Computed values

O<sub>6</sub>Ra<sub>2</sub>WZn (Fm-3m) was studied in LDA (remark: without LO-TO splitting), where its highest Γ-point phonon frequency equals 793 cm⁻¹. Within r2SCAN, AsIn<sub>3</sub>Se<sub>4</sub>Zn (P1) (remark: without LO-TO splitting) is found to have a highest Γ-point phonon frequency of 229 cm⁻¹. Within r2SCAN, ordered Ge<sub>0.6</sub>Si<sub>0.4</sub> (Imm2) (remark: without LO-TO splitting) is found to have a highest Γ-point phonon frequency of 476 cm⁻¹. ordered AlP<sub>0.5</sub>As<sub>0.5</sub> (Pmc2<sub>1</sub>) (ε_[100] = +0.5%, uniaxial) was studied in PBEsol (remark: without LO-TO splitting), where its highest Γ-point phonon frequency equals 422 cm⁻¹. CuCd2InSe4 (Cm) was studied in r2SCAN (remark: without LO-TO splitting), where its highest Γ-point phonon frequency equals 205 cm⁻¹. Within PBEsol, powellite (CaMoO<sub>4</sub>) (remark: without LO-TO splitting) is found to have a highest Γ-point phonon frequency of 873 cm⁻¹. Measurements on it find a highest zone-centre phonon of 877 cm⁻¹ (Raman spectroscopy). AgC<sub>2</sub>Rb (P4/mmm) was studied in HSE06 (remark: without LO-TO splitting), where its highest Γ-point phonon frequency equals 2050 cm⁻¹. Measurements on it find a highest zone-centre phonon of 1961 cm⁻¹ (powder, Raman). Within SevenNet-0 (machine-learned potential), Fe<sub>2</sub>ILiO<sub>6</sub> (R3) (remark: without LO-TO splitting) is found to have a highest Γ-point phonon frequency of 617 cm⁻¹. Within r2SCAN, ordered Ga<sub>0.6</sub>In<sub>0.4</sub>Bi (I-4m2) (under biaxial strain of +0.8% in the (100) plane) (remark: without LO-TO splitting) is found to have a highest Γ-point phonon frequency of 183 cm⁻¹. Within vdW-DF-cx, BiClSe (P6<sub>3</sub>mc) (in the unit cell of BiSeBr) (remark: without LO-TO splitting) is found to have a highest Γ-point phonon frequency of 209 cm⁻¹. Within HSE06+D3, S (Cmme) (under 2 GPa) (remark: without LO-TO splitting) is found to have a highest Γ-point phonon frequency of 781 cm⁻¹. In the lab, S (orthorhombic (rhombic), Fddd) at ambient pressure shows a highest zone-centre phonon of 473 cm⁻¹ (polycrystal, 300 K, Raman-active Ag internal mode, Raman scattering). Within rVV10, Mo<sub>3</sub>SSe<sub>7</sub>W (P3m1) (under 4.5 GPa) (remark: without LO-TO splitting) is found to have a highest Γ-point phonon frequency of 421 cm⁻¹. Within PET-OMat-S+D3(BJ) (machine-learned potential), F<sub>6</sub>NS<sub>2</sub>Sb (C2/m) (under 1 GPa) (remark: without LO-TO splitting) is found to have a highest Γ-point phonon frequency of 1513 cm⁻¹. Within r2SCAN, Ga<sub>4</sub>InP<sub>2</sub>Sb<sub>3</sub> (R3m) (under 4 GPa) (remark: without LO-TO splitting) is found to have a highest Γ-point phonon frequency of 377 cm⁻¹. Cd<sub>4</sub>SSe<sub>3</sub>Te<sub>2</sub>Zn<sub>2</sub> (C2) was studied in HSE06 (remark: without LO-TO splitting), where its highest Γ-point phonon frequency equals 260 cm⁻¹. Within HSE06, Ga<sub>3</sub>InP<sub>3</sub>Sb (Pm) (remark: without LO-TO splitting) is found to have a highest Γ-point phonon frequency of 350 cm⁻¹. Fe<sub>2</sub>PdPt (P4/mmm) (under biaxial strain of +2.4% in the (001) plane) was studied in PBEsol (remark: without LO-TO splitting), where its highest Γ-point phonon frequency equals 243 cm⁻¹. Within PBEsol, Hf2ZnN (R-3m) (remark: without LO-TO splitting) is found to have a highest Γ-point phonon frequency of 545 cm⁻¹. BAl3N3Sb (P3m1) was studied in rVV10 (remark: without LO-TO splitting), where its highest Γ-point phonon frequency equals 1085 cm⁻¹. Ag2Sn3 (P-3m1) was studied in MACE-MPA-0 (machine-learned potential) (remark: without LO-TO splitting), where its highest Γ-point phonon frequency equals 115 cm⁻¹. Within PBEsol, ordered MoGe<sub>0.5</sub>Si<sub>1.5</sub> (P4/nmm) (remark: without LO-TO splitting) is found to have a highest Γ-point phonon frequency of 424 cm⁻¹. Within PBEsol, F<sub>3</sub>MgTl fluoroperovskite (under 2 GPa) (remark: without LO-TO splitting) is found to have a highest Γ-point phonon frequency of 418 cm⁻¹. PtV<sub>5</sub> (C2/m) was studied in PBEsol (remark: without LO-TO splitting), where its highest Γ-point phonon frequency equals 343 cm⁻¹. BBaFO<sub>3</sub>Zn (P-6) (+3% equibiaxial strain in (11-20), other strain components zero) was studied in PBEsol (remark: without LO-TO splitting), where its highest Γ-point phonon frequency equals 1206 cm⁻¹. AuPtSr<sub>4</sub> (P4/mmm) was studied in PBEsol (remark: without LO-TO splitting), where its highest Γ-point phonon frequency equals 142 cm⁻¹. GaB2N2P (I-4m2) (-1.2% biaxial strain in the (001) plane) was studied in PET-OMat-S (machine-learned potential) (remark: without LO-TO splitting), where its highest Γ-point phonon frequency equals 886 cm⁻¹. Within PBEsol, AsClHg<sub>3</sub>I<sub>2</sub> (Pm) (remark: without LO-TO splitting) is found to have a highest Γ-point phonon frequency of 219 cm⁻¹. ScZr<sub>3</sub> (P4/mmm) (in the unit cell of YZr<sub>3</sub>) was studied in r2SCAN (remark: without LO-TO splitting), where its highest Γ-point phonon frequency equals 151 cm⁻¹. rock-salt InP (Fm-3m) (-1% biaxial strain in the (110) plane) was studied in vdW-DF-C09 (remark: without LO-TO splitting), where its highest Γ-point phonon frequency equals 194 cm⁻¹. Measurements on unstrained InP (zincblende, F-43m) find a highest zone-centre phonon of 308.2 cm⁻¹ (4.2 K, quoted from earlier work). Within r2SCAN, TiFeB2 (Amm2) (remark: without LO-TO splitting) is found to have a highest Γ-point phonon frequency of 827 cm⁻¹. Within PET-OMAD-S (machine-learned potential), Al<sub>2</sub>IrPt<sub>2</sub> (P-3m1) (under 5 GPa) (remark: without LO-TO splitting) is found to have a highest Γ-point phonon frequency of 381 cm⁻¹. Within PET-MAD-S 1.6 (machine-learned potential), AsLuOZn (P4/nmm) (remark: without LO-TO splitting) is found to have a highest Γ-point phonon frequency of 535 cm⁻¹.